DFT results

compound	symmetry	system	method	remark	result	experiment
HgMnBr6	C2/m	-	LDA	doubtful: it includes the strain energy of another functional's geometry	energy of formation -0.70 eV per atom	-
Hf3Ti5C4S2O2	Pm	-	MACE-MPA-0 (machine-learned potential)	-	energy of formation -1.51 eV per atom	-
LuPd2Sb	Fm-3m	-	r2SCAN	-	density 11.28 g/cm³; mean distance to the nearest neighbour 2.899 Å; lattice constant a 6.694 Å; mean distance from the Lu site to its 8 nearest neighbours 2.899 Å	a = 6.626 Å (polycrystal, powder X-ray diffraction)
1:2 ordered perovskite Ba3MgTa2O9	-	P = 3 GPa	HISS	doubtful	hole mass (harmonic mean over directions) 1.206 m_e	-
Zr2Ni3Cu3	R32	-	TPSS	doubtful: it includes the strain energy of another functional's geometry	energy of formation -0.29 eV per atom	-
wolframite-type MgWO4	P2/c	ε_biax = +1% in the (001) plane	PBEsol	doubtful	hole mass (harmonic mean over directions) 2.495 m_e	-
Ge4SiC3	Pmm2	P = 8 GPa	r2SCAN+rVV10	-	longest distance from Si to its first shell of neighbours 1.921 Å; change in volume -16.65 %	-
La2PdNiSb2	P-6m2	-	PBEsol	-	energy of formation -0.99 eV per atom	-
FeAg8	I4/mmm	-	SevenNet-0 (machine-learned potential)	-	energy of formation 0.15 eV per atom	-
Ca2TeF2	P-3m1	-	SevenNet-l3i5 (machine-learned potential)	-	lowest optical phonon at the zone centre (negative if imaginary) 104.1 cm⁻¹	-
NbW2MoS8	P3m1	+1.2% uniaxial strain along [1-100]	HSE12	-	density of states within about 0.4 eV of the Fermi level 0.158 states/eV per atom	-
Sn3S3Se2Te	P3m1	-	optB88-vdW	doubtful: it includes the strain energy of another functional's geometry	energy of formation -0.40 eV per atom	-
Co2PdPtMn8	C2/m	same cell size and shape as Co2PdPtNi8	HSE12s	-	computed band gap 0.00 eV	-
ordered W0.5Mo0.5Te2	Amm2	-	r2SCAN	doubtful	hole mass (harmonic mean over directions) 1.452 m_e	-
CuCr5Se8	F-43m	biaxially strained by +2.4% in the (001) plane, cell otherwise fixed	HSE06	-	computed band gap 0.00 eV	-
MnZnGa4O8	F-43m	+1% biaxial strain in the (111) plane	r2SCAN	-	lattice constant a 8.440 Å; density 5.827 g/cm³; mean distance to the nearest neighbour 2.000 Å; shortest distance from Zn to its first shell of neighbours 1.988 Å; longest distance from Zn to its first shell of neighbours 2.006 Å; strain normal to the (111) plane -0.748 %	-
H4Pb2CuO4I2	P4mm	-	PBEsol	-	net moment 0.08 μB per atom	-
In4Ga3P6Sb	R3m	same cell size and shape as In4Ga3As6Sb	r2SCAN	-	mean distance to the nearest neighbour 2.546 Å; mean distance from the P site to its 4 nearest neighbours 2.584 Å	-
Rh7Si	Fm-3m	-	PBEsol	-	volume 13.3 Å³ per atom	-
MgTiRh4Zn2	I-4m2	-	PET-OMat-S (machine-learned potential)	-	energy of formation -0.61 eV per atom	-
CrFe5Pt	R3m	-	SOGGA11	-	density of states within about 0.2 eV of the Fermi level 1.648 states/eV per atom; spin polarisation near the Fermi level -3.87 %; largest spin moment on one atom 2.478 μB	-
Zr6RuSe	P-1	-	r2SCAN	-	energy of formation -0.36 eV per atom	-
NaCdI3	R-3	-	HLE17	-	mean electron mass 0.43 electron masses	-
AlGa3P2As2	Cm	-	r2SCAN	-	volume 21.5 Å³ per atom	-
LiAlS2	R-3m	-	PBEsol	-	lowest optical phonon at the zone centre (negative if imaginary) -158.1 cm⁻¹	-
SrLaZn2Si2	Pmma	-	HSE06	doubtful: it includes the strain energy of another functional's geometry	energy of formation -0.56 eV per atom	-
ordered Zn0.5Mg0.5Se	Pmc21	-	HSE06	-	energy of formation -1.13 eV per atom	-
HfSe3	P21/m	+2% uniaxial strain along [100], other dimensions held	r2SCAN+D3(BJ)	-	energy relative to the unstrained cell 2.650 meV/atom; uniaxial stress, positive in tension 1.824 GPa	-
Pb3VN3	Cmcm	-	vdW-DF-cx	doubtful: it includes the strain energy of another functional's geometry	energy of formation -0.01 eV per atom	-
CoFe2Si	Fm-3m	-	r2SCAN	doubtful	volume 11.2 Å³ per atom	-
Rb3K2LiSb2	R-3m	-	PET-OMAD-S (machine-learned potential)	-	energy of formation -0.43 eV per atom	-
C15H7Cl2N4O2	P21/c	-	r2SCAN+D3(BJ)	without LO-TO splitting	top optical phonon 3251 cm⁻¹	-